Calculated properties

CdSiBi2 (I-42d), -1% axial strain in the [100] direction
functional: DFT (LDA)
E(ε) − E(0): 0.381 meV atom⁻¹
uniaxial normal stress (compression negative): -0.370 GPa

YZr2Cu (P4mm)
functional: DFT (LDA)
average volume per atom: 20.6 A^3/atom

ZrSn3S3Se5 (P3m1)
functional: DFT (LDA)
average volume per atom: 23.4 A^3/atom

Pb2SeTe (R-3m)
functional: DFT-r2SCAN
calculated direct gap Eg,dir: 0.890 eV
measured: PbSe0.5Te0.5 (alloy, Fm-3m): band gap 0.3 eV (300 K, optical gap)

CdBe3S3Se (Pmm2)
functional: DFT (LDA)
remark: without LO-TO splitting
highest-frequency Γ mode without LO–TO splitting: 622 1/cm

Cu3Zn (P-6m2)
functional: DFT-PBEsol
formation enthalpy: -0.02 eV/atom
measured: Cu3Zn (phase not stated): formation enthalpy -30.1 kJ/mol, or -0.0781 eV/atom (298 K)

Y2CuIn (P4/mmm)
functional: DFT-PBEsol
remark: doubtful
Fermi-surface average of vF: 2.909 10⁵ m/s

MgGa2 (R32)
functional: vdW-DF-cx
average volume per atom: 18.6 A^3/atom
measured: MgGa2 (P63/mmc): volume 19.01 Å³/atom (diffraction)

CaPdAlSi2 (I-4m2), +1.2% biaxial strain in the (100) plane
functional: DFT-HSE06
softest optical mode frequency at q = 0 (negative if unstable): 83.02 1/cm

CuInSTe (I2_12_12_1)
functional: OFR2
calculated VBM–CBM gap: 0.00 eV

Ca2MgTe3 (P-3m1)
functional: PET-OMAD-S (machine-learned potential)
average volume per atom: 29.2 A^3/atom

Mg2TeSe (P4/nmm), 2:2 superlattice
functional: PET-OMAD-S+D3(BJ) (machine-learned potential)
average volume per atom: 22.1 A^3/atom

α-Bi2O3, +0.8% (001) biaxial strain
functional: DFT-r2SCAN
E(ε) − E(0): 0.714 meV atom⁻¹
average in-plane normal stress (+ tensile, − compressive): 0.836 GPa

Cu6AlGa (P-6m2)
functional: DFT-PBEsol
formation enthalpy: -0.16 eV/atom

CaOBr (C2/m)
functional: MACE-MPA-0+D3(BJ) (machine-learned potential)
average volume per atom: 21.9 A^3/atom

Ni2In (Fd-3m)
functional: OFR2
electronic density of states near the Fermi level (within about 0.2 eV): 1.259 states/eV per atom